DFT results

Ga2AlN3 (R3), -1.2% biaxial strain in the (0001) plane | PBE | static dielectric constant ε0: 9.8
monoclinic ZnWO4, +1.5% [100] uniaxial strain, lateral dimensions fixed | PBEsol | static dielectric constant ε0: 19.1; vs lab value: unstrained ZnWO4 (P2/c): static permittivity 15 (microwave permittivity)